Crystal; Symmetry; System; experiment; Theory; Remark; Result
ordered Ga0.8Al0.2As; I-4; -; Ga0.8Al0.2As (alloy, F-43m): band gap 1.7 eV (film, host layers of quantum well solar cell); SCAN; -; computed energy band gap 0.74 eV
NbMoTiVSi4; Pmm2; -1.2% biaxial strain in the (010) plane; -; r2SCAN; -; N(E) within ~0.2 eV of E_F 0.474 states/eV per atom
NbYO4; P2/c; started as P2/c; NbYO4 (monoclinic fergusonite, C2/c): band gap 4.55 eV (powder, UV-vis diffuse reflectance); LAK; -; computed E_g^dir 4.210 eV
MgGaCH; P4/mmm; -; -; rSCAN; -; N(E) within ~0.2 eV of E_F 0.112 states/eV per atom
Ge3Si2C; Cm; +1.5% shear strain between [001] and [010]; -; PBEsol; doubtful: the cell's symmetry or starting geometry may have kept it from a lower structure; "N(E) within ~0.4 eV of E_F 0.110 states/eV per atom; strain energy 0.574 meV/atom"
ZnGeN2; R3m; -; -; PET-MAD-S 1.6 (machine-learned potential); -; "modulus of rigidity (Hill average) 88.22 GPa; E_VRH 223.4 GPa; elastic constant C11 303.8 GPa; elastic constant C12 107.6 GPa; elastic constant C13 71.30 GPa; elastic constant C33 326.3 GPa"
CrMn2BSi; I4/mcm; -; -; PBE; -; magnetization M 0.80 Bohr magnetons per atom
PtPdNi2Si4; Pm; +2.4% biaxial strain in the (010) plane, other dimensions held; -; PBEsol; doubtful; strain energy 17.55 meV/atom
NbCrN2; R-3m; -; -; PBE; -; magnetization M 0.46 Bohr magnetons per atom
schafarzikite-type NiSb2O4; -; -; -; r2SCAN; "not the ground state; doubtful: it includes the strain energy of another functional's geometry"; formation enthalpy -1.35 eV per atom
ordered Sc0.6Al0.2Ga0.2N; Imm2; +0.75% biaxial strain in the (010) plane; -; PBE; -; "a-axis lattice constant 3.114 Å; b 4.434 Å; c lattice constant 15.46 Å; mass per unit volume 4.693 g/cc; average nearest-neighbour interatomic distance 2.156 Å; minimum first-shell distance around Ga 2.113 Å"
Pb3S2Se; P31m; -; -; r2SCAN; -; computed energy band gap 1.52 eV
CaHfAsBr; Pmm2; on the lattice of CaTiAsBr; -; PBEsol; -; "average nearest-neighbour interatomic distance 2.678 Å; avg. NN distance at the Hf site (6 neighbors) 2.828 Å"
Pb2HfTiO6; P4mm; -; -; PBEsol; -; atomic volume 13.3 Å³/atom
AlGa2P2Sb; Imm2; -1.5% biaxial strain in the (001) plane; -; PBEsol; doubtful; effective mass of electrons 0.16 mₑ
Co2Ge; Pnma; -; -; r2SCAN; -; magnetization M 0.58 Bohr magnetons per atom